Calculated properties

scheelite calcium wolframate by DFT-r2SCAN => computed band-gap energy 4.58 eV
La4Ga2O9 cuspidine by DFT-HSE06 => computed band-gap energy 5.33 eV
Cd2SnGeP4 (I-4) by G0W0 with spin-orbit coupling => computed band-gap energy 1.36 eV
LiScO2 (lithium scandium oxide) (R-3m) by GW (G₀W₀@r2SCAN) => computed band-gap energy 6.64 eV
gamma′-trinickel aluminide by DFT-r2SCAN => computed band-gap energy 0.00 eV [observed: band gap = 0 eV (Cu3Au type, a metal, no gap)]
ScNb2O6 (P21/c) by r2SCAN0 => computed band-gap energy 1.77 eV
CaZn(CO3)2 (R-3) by DFT-HSE06 => computed band-gap energy 6.18 eV
Cu2GaAlSe2S2 (C2) by DFT-HSE06 => computed band-gap energy 2.18 eV
Mg2SiSe4 (Pnma) by DFT-HSE06 => computed band-gap energy 3.07 eV
YAgW2O8 (C2/m) by DFT-HSE06 => computed band-gap energy 4.61 eV
TaBeB (P-6m2) by DFT-r2SCAN => computed band-gap energy 0.00 eV
Sr6ZrO8 (Fm-3m) by DFT-HSE06 => computed band-gap energy 5.30 eV
Be2SnSiP4 (I-4) by DFT-HSE06 => computed band-gap energy 1.62 eV
In4GeSe8 (R3m) by HSEsol => computed band-gap energy 0.10 eV
Ba3Lu2MoO9 (P-3m1) by DD-r2SCANH with spin-orbit coupling => computed band-gap energy 3.66 eV
HgIn2O4 (Fd-3m) by DD-r2SCANH with spin-orbit coupling => computed band-gap energy 1.98 eV
RbLaTa2O7 (rubidium lanthanum tantalate) (P4/mmm) by DFT-HSE06 => computed band-gap energy 3.85 eV [observed: optical gap = 3.88 eV (roughly, at an unstated temperature, from a Tauc plot, on a powder)]
Sr2GeSe2S2 (Ama2) by TASK => computed band-gap energy 3.17 eV
CaBeO2 (I-42d) by DFT-HSE06 => computed band-gap energy 6.74 eV
Ba6Pd2Ag (P-31m) by DFT-r2SCAN => computed band-gap energy 0.00 eV
AgGaTeSe (I2_12_12_1) by DFT-HSE06 => computed band-gap energy 1.28 eV
In2GeSe (I-42d) by HSEsol => computed band-gap energy 0.46 eV
GeSiSe3 (C2/m) by DFT-HSE06 => computed band-gap energy 1.54 eV
low-temperature La2WO6 by DFT-HSE06 => computed band-gap energy 4.77 eV